DFT results

1. AlAs (space group F-43m), on the lattice of AlP: LDA calculated bandgap 1.11 eV [expt.: unstrained AlAs (zincblende, F-43m): band gap = 2.15 eV (300 K, indirect)]
2. ScGaN2 (space group P-3m1): rSCAN calculated bandgap 0.94 eV
3. A15 Nb3Au, uniaxial strain ∥ [111]: -3%: WC calculated bandgap 0.00 eV [expt.: unstrained Nb3Au (Pm-3n): band gap = 0 eV (a metal, no gap)]
4. GaAlO3 (space group No. 8), biaxial ε∥ = -1.6%, (001) plane: HSE06@PBE calculated bandgap 4.91 eV [expt.: GaAlO3 (alloy, R-3c): band gap = 6.45 eV (film, XPS energy-loss onset)]
5. WMoN2 (space group No. 51), uniaxial strain ∥ [010]: +3%: r²SCAN calculated bandgap 0.00 eV
6. Mg2CdSn5O8 (space group No. 6): LDA calculated bandgap 0.25 eV
7. Be3Ga (space group P-6m2): LDA+SOC calculated bandgap 0.00 eV
8. CuSrH3 (space group Pm-3m), on the lattice of CuBaH3: GGA-PBE calculated bandgap 0.00 eV
9. La3YO6 (space group R-3), -3% biaxial strain in the (0001) plane, other dimensions held: HSE06@PBE calculated bandgap 5.67 eV
10. MgBr2 (space group P-3m1), on the lattice of MgCl2: PBEsol+D3 calculated bandgap 4.85 eV
11. Ti2N2O (space group No. 36), uniaxial strain ∥ [100]: -3%: HSEsol calculated bandgap 3.10 eV
12. α-tin monoxide (space group No. 129), +2.4% uniaxial deformation along [001], cell otherwise fixed: LDA calculated bandgap 0.00 eV [expt.: unstrained SnO (P4/nmm): band gap = 0.7 eV (indirect, optical absorption)]
13. Mn3Co (space group No. 65): GGA-PBE (remark: doubtful) calculated bandgap 0.00 eV
14. GaAlBP3 (space group No. 20), shear strain of +1.5% between the [010] and [001] directions: GGA-PBE calculated bandgap 1.22 eV
15. Zn2SSe (space group P3m1), -3% biaxial strain in the (0001) plane: PBE0 calculated bandgap 2.95 eV
16. Cd4PTe2Br (space group Pmm2): GGA-PBE calculated bandgap 0.26 eV